Formula  Symmetry  Method  Remark  Cell volume per atom [Å³/atom]  experiment
ordered SnSSe₀.₅Te₀.₅  P3m1, No. 156  LDA  -  24.3  -
MoTeS₄  P2/m, No. 10  rVV10  doubtful: it relaxed to a cell whose proportions differ from the given one's by over 8%  22.6  -
ZnInAl  P4/nmm, No. 129  optPBE-vdW  -  20.5  -
dolomite CaMgC₂O₆  R3̄, No. 148  PET-OMAD-S (machine-learned potential)  -  10.6  volume 10.67 Å³/atom (297 K, diffraction)